DFT results

- tetragonal SrGeSSe (#123): PET-MAD-S 1.6 (machine-learned potential) lowest zone-center optical phonon frequency (negative if imaginary) -186.3 1/cm
- rhombohedral In3GaAlAs5 (#160), in the unit cell of In3GaAlP5: DFT-r2SCAN mean nearest-neighbour distance 2.457 Å, mean As-site bond distance (CN = 4) 2.485 Å
- tetragonal Al4NAs2Sb (#82): PET-OMAD-S (machine-learned potential) E_f -0.44 eV atom⁻¹
- monoclinic CsRbAu2Br2F4 (#8): DFT-r2SCAN (remark: doubtful: it relaxed to a cell whose proportions differ from the given one's by over 8%) reciprocal of the direction-averaged inverse hole effective mass 2.434 m_e, G_Hill 3.76 GPa, Hill-averaged Young's modulus 10.08 GPa, Poisson's ratio (Hill) 0.342, polycrystalline P-wave velocity 1.740 km s⁻¹
- monoclinic RbSnInBr4Cl2 (#5), -2.4% biaxial (001) strain at constant perpendicular cell length: r2SCANh calculated lowest direct band-gap energy E_dir 3.297 eV
- tetragonal Sr2ZnTe2F2 (#115), (100) in-plane biaxial strain of +1.2%: DFT-r2SCAN atomic volume 24.4 A^3/atom
- trigonal C2NbMo3 (#164): DFT-r2SCAN mass density 8.721 g/cc, mean nearest-neighbour distance 2.126 Å, a-axis length 6.149 Å, c-axis lattice parameter 4.707 Å, mean Mo–neighbor distance (3 nearest neighbors) 2.120 Å, mean Nb–neighbor distance (3 nearest neighbors) 2.163 Å
- chalcopyrite CuInS2 (#122): B3LYP calculated lowest direct band-gap energy E_dir 1.427 eV [experiment: band gap 1.55 eV (chalcopyrite, direct)]
- tetragonal VPt (#123), +4.5% biaxial (100) strain at constant perpendicular cell length: OFR2 average DOS within approximately ±0.2 eV of the Fermi level 0.799 states/eV per atom, mean magnitude of the group velocity on the Fermi surface 4.099 10⁵ m/s, E_strained − E_unstrained 101.8 meV/atom, average in-plane stress (tensile positive) 23.67 GPa
- YNi (P21/m): MACE-MPA-0 (machine-learned potential) largest normal-mode wavenumber at the simulation cell's Brillouin-zone center 174.1 1/cm
- tetragonal MoCu2Al (#123): DFT (LDA) atomic volume 12.8 A^3/atom
- tetragonal BaCu2BP (#107), in the unit cell of BaIr2BP: DFT-PBEsol ρ_ab (phonon-limited, 300 K) 46.42 micro-ohm cm, c-axis resistivity due to electron-phonon scattering at room temperature 132.5 micro-ohm cm, dimensionless electron–phonon coupling λ_el-ph 0.776, electron mean free path (EMFP) at room temperature 2.972 nm
- Nb3CON (Imm2): DFT-PBEsol bulk modulus B 282 GPa
- Al4As3Sb (Pmm2): DFT-PBEsol (remark: without LO-TO splitting) top zone-centre optical mode 370 1/cm
- Si2ClF5 (I4mm): DFT-PBEsol (remark: without LO-TO splitting) top zone-centre optical mode 911 1/cm
- Hf2Mn3Ga (R-3m): DFT-r2SCAN a-axis length 4.878 Å, c-axis lattice parameter 12.50 Å, mass density 11.44 g/cc, mean nearest-neighbour distance 2.590 Å, minimum first-shell coordination distance d_min of Hf 2.856 Å, maximum first-shell bond length around hafnium 3.059 Å
- tetragonal In4GeP2S (#121): DFT-r2SCAN lowest zone-center optical phonon frequency (negative if imaginary) 60.48 1/cm
- cubic Co4Al5Si3 (#215): DFT-PBEsol bulk modulus B 148 GPa
- half-Heusler ScRhTe: OFR2 atomic volume 20.3 A^3/atom
- cubic TiMoNiAl (#216): DFT-PBEsol bulk modulus B 175 GPa
- rhombohedral Zn3N2 (#167): DFT-HSE06 calculated electronic band gap 0.96 eV [experiment: Zn3N2 (cubic anti-bixbyite, Ia-3): band gap 1.15 eV (film, optical transmittance and reflectance)]
- trigonal Nb2Ru (#164): DFT-PBEsol atomic volume 16.0 A^3/atom
- tetragonal CsSn2F5 (#139): rev-vdW-DF2 electron band mass 0.42 m_e
- orthorhombic GeSiO4 (#65): DFT-PBEsol atomic volume 8.6 A^3/atom
- orthorhombic Sc9Hf2Zr (#71), -2.25% [010] uniaxial strain: DFT-PBEsol lowest zone-center optical phonon frequency (negative if imaginary) 77.90 1/cm
- orthorhombic Li3RhO4 (#65), (010) in-plane biaxial strain of +1%: DFT-HSE06 largest normal-mode wavenumber at the simulation cell's Brillouin-zone center 720.2 1/cm, max. atomic spin moment m_s 0.988 μ_B, E_strained − E_unstrained 0.890 meV/atom, average in-plane stress (tensile positive) 1.611 GPa
- tetragonal Ga4AlP5 (#82): revTPSS calculated electronic band gap 1.59 eV
- hexagonal Hf2Mn2Al3 (#191): r2SCAN+rVV10 (remark: not the ground state) net magnetic moment μ 0.87 μ_B/atom
- Li4ZnN2 (R-3m): DFT (LDA) calculated lowest direct band-gap energy E_dir 2.170 eV
- trigonal Zr2O (#164): MS2 atomic volume 16.0 A^3/atom
- trigonal BaLaIr (#156): DFT-PBEsol bulk resistivity at room temperature 31.5 micro-ohm cm
- orthorhombic LaIn (#74): DFT-PBEsol average DOS within approximately ±0.2 eV of the Fermi level 0.554 states/eV per atom, mean magnitude of the group velocity on the Fermi surface 4.554 10⁵ m/s, isotropically averaged Drude plasma energy 3.596 eV, direction-averaged ρλ 21.95 10⁻¹⁶ Ω m²